compound; symmetry; system; method; remark; result; observed
SnCaF6; R-3; O(F) defect, growth conditions giving the lowest defect formation energy; r²SCAN with HSE06 band edges; -; formation energy with the Fermi level at midgap 2.18 eV; -
YPtSb (yttrium platinum antimonide); F-43m; (100)-oriented surface, terminated by YSb over Pt, from the bulk band edges; r²SCAN; -; EA 2.95 eV; -
Pt3Sb(001) surface; I4/mmm; terminated by a half layer of Sb over Pt; r²SCAN; -; work function φ 4.71 eV; -
Mn5ON4; Immm; neutral Vac(O) defect, O-rich regime; r²SCAN; -; formation energy 3.45 eV; -
Bi2TeS2; R3m; S(Bi) defect, 3a site at (0, 0, 0); r²SCAN+rVV10 with HSE06 band edges; -; emission linewidth at 300 K for hole capture by the 0 charge state 0.32 eV; -
Al7Ga4La3; C2/m; neutral Vac(La) defect, Wyckoff 4i, x = 0.32, y = 0, z = 0.31, lanthanum-rich growth; r²SCAN; -; unrelaxed E_form 3.34 eV; -
Ta2Sb2S7; Imm2; O(S) defect, Wyckoff position 4d (0, 0.11, 0.85), growth conditions most favorable for the defect; r²SCAN+rVV10 with HSE06 band edges; -; formation energy with the Fermi level at midgap 0.85 eV; -
PbFCl-type praseodymium oxide chloride; -; -; r²SCAN; -; volume per atom 19.1 A^3/atom; volume 18.63 Å³/atom (diffraction)
Ga2InTe3; C2/m; Vac(In) defect, growth conditions giving the lowest defect formation energy; r²SCAN+rVV10 with HSE06 band edges; further charges may be stable; formation energy with the Fermi level at midgap 1.04 eV; -
ZnCa2N2; I4/mmm; Ca(i) defect; r²SCAN with HSE06 band edges; further charges may be stable; emission linewidth at 300 K for electron capture by the +2 charge state 0.35 eV; -
Ba2Mg0.5Zn0.5TeO6; Fm-3m; statistically disordered mixed crystal; r²SCAN; -; "average Mg–O nearest-neighbor distance 2.13 angstrom; average Zn–O nearest-neighbor distance 2.13 angstrom"; -
rutile niobium(IV) oxide(001) surface; -; terminated by a half layer of NbO2 over NbO2; r²SCAN; -; "displacement of surface niobium atoms away from the middle of the slab -0.26 angstrom; displacement of surface oxygen atoms away from the middle of the slab 0.01 angstrom"; -